Crystal; Space group; System; Theory; Mean atomic volume [Å3/atom]; experimental value
ordered Ga0.5Al0.5O; R-3m; +2.4% uniaxial strain along [1-100]; mBEEF; 11; -
Ga3 P2 Se1; Immm; -; HSE06; 18; -
lead germanide PbGe2; I41/amd; -; PET-MAD-S 1.6 (machine-learned potential); 29; -
potassium rubidium silver oxide KRbAg2O4; Amm2; at 10 GPa; r2SCAN; 15; -
hexagonal TiB2; -; -; PET-OMAD-S (machine-learned potential); 8; volume 8.55 Å³/atom (diffraction)
Au4CuSn3; Pmm2; -; PBEsol; 21; -
CaAl2C2; P-3m1; -1.2% biaxial strain in the (0001) plane; r2SCAN; 13; -
calcium tin lead selenide Ca3SnPb2Se6; C2/m; -; rev-vdW-DF2; 28; -
MnP-type ZrTe; -; -; HSE06; 24; volume 24.20 Å³/atom (293 K, diffraction)
Cu2CdSnSe2Te2; Fmm2; -; HSE06; 28; -
hafnium nickel silicide Hf4NiSi; I422; -; optB88-vdW; 18; -
titanium telluride TiTe2; P63mc; -; HSE06+D3(BJ); 25; TiTe2 (P-3m1): volume 26.76 Å³/atom (diffraction)